When Sb2Tc (space group Pnnm) is calculated with r2SCAN meta-GGA, the shear modulus is 68 GPa and the Young's modulus E is 170 GPa.
When InNi2Ti2 (space group P42/mnm) is calculated with r2SCAN, with independent particles, the film extinction coefficient at 365 nm is 2.85 and the film RI at 365 nm is 2.51.
We ran r2SCAN, for the best-conducting or the mean polarisation on In4IrSr (space group Pmma) (remark: above a zero of ε1 at 0.78 eV that is too damped to count) and found that its lowest plasmon energy for the most conductive or the average polarisation is 12.27 eV.
We ran r2SCAN meta-GGA on C2HfTi2 (space group R-3m) and found that its compression modulus is 162 GPa.
We ran Boltzmann equation in r2SCAN on GaNaTe2 (space group I4/mcm) and found that its average phonon linewidth-to-frequency ratio at 300 K from the Boltzmann transport equation with r2SCAN is 10.11 %.
When α-Bi2O3 (space group P21/c) is calculated with r2SCAN+rVV10, the compression modulus is 68 GPa. When it is measured, the bulk modulus is 85.4 GPa (alpha, monoclinic, powder, 300 K, high-pressure synchrotron XRD).
When CuInSiTe4 (space group I-4) is calculated with r2SCAN meta-GGA, the lattice contribution to the thermal conductivity along a at 300 K (Boltzmann transport, r2SCAN functional) is 3.63 W m⁻¹ K⁻¹, the r2SCAN lattice thermal conductivity κL in the b direction at 300 K from the phonon Boltzmann equation is 3.63 W m⁻¹ K⁻¹, the lattice contribution to the c-axis thermal conductivity at 300 K from Boltzmann transport theory at the r2SCAN level is 5.30 W m⁻¹ K⁻¹, the MFP below which phonons contribute 50% of κ_lat at 300 K (r²SCAN, BTE) is 94.8 nm, the average LTC at 300 K excluding isotope scattering, from r2SCAN Boltzmann transport calculations is 4.24 W m⁻¹ K⁻¹ and the four-phonon contribution to the total scattering rate of heat-carrying phonons at 300 K (BTE, r2SCAN) is 11.5 %.
We ran r2SCAN with independent particles and HSE06's gap, at 589 nm on orthorhombic O12W3Y2 (space group Pbcn) and found that its Δn at 589 nm (for hν < direct Eg) is 0.006 and its index of refraction at λ = 589 nm (if hν is below the direct bandgap) is 1.72.
When monoclinic C5Nb6 is calculated with phonons alone in r2SCAN, at 300 K, the 300 K mean free path of conduction electrons is 5.6 nm and the phonon-limited electrical resistivity at 300 K is 34.55 micro-ohm cm.
We ran Boltzmann equation in the hybrid HSE06 on AlGd3O6 (space group Cmc21) and found that its off-diagonal fraction κOD/κL at 300 K from phonon Boltzmann transport at the HSE06 level is 9.32 % and its mean frequency-normalised phonon linewidth at 300 K from HSE06 Boltzmann transport is 2.16 %.
When O8PbSn3 (space group P3221) is calculated with HSE06 hybrid DFT, the calculated smallest direct band-gap energy Eg,dir is 2.62 eV.
When the (20-3) surface of Ca3Ag4Al7 (space group C2/m) is calculated with r2SCAN meta-GGA, the workfunction is 3.62 eV.